First-principles data

r²SCAN predicts that CaGeS2 in Pmc2_1, orthorhombic has a volume of 21.2 Å^3/atom.
r²SCAN gives HfIr2Pt in P4/mmm a volume of 15.5 Å^3/atom.
r²SCAN gives NdMn2Si2 in I4/mmm a volume of 17.8 Å^3/atom. When it is measured, the volume is 17.17 Å³/atom (diffraction).
r²SCAN gives the Hf-Ni-Cu compound HfNiCu4 in F-43m, cubic a volume of 12.8 Å^3/atom.
r²SCAN gives Hf2Rh2Cu2InAl in P-4m2, tetragonal a volume of 15.8 Å^3/atom.
r²SCAN predicts that lead cadmium oxide (PbCdO3) in Pnma, orthorhombic has a volume of 13.4 Å^3/atom.
r2SCAN+U gives BiMnGeO5 in C2/c a volume of 12.6 Å^3/atom.
r²SCAN predicts that the Ba-Au-Bi compound Ba12Au6Bi in Im-3, cubic has a volume of 41.3 Å^3/atom.
r²SCAN predicts that sodium gold oxide (Na5AuO3) in C2/m, monoclinic has a volume of 15.1 Å^3/atom.
r²SCAN predicts that the Mg-Nb-Pt compound MgNbPt6 in P4/mmm, tetragonal has a volume of 15.4 Å^3/atom.
r²SCAN predicts that NaSb2F7·H2O in P2_1/c, monoclinic has a volume of 13.1 Å^3/atom.
r²SCAN gives the Nb-W-Ir compound Nb4WIr5 in P4/mmm, tetragonal a volume of 15.6 Å^3/atom.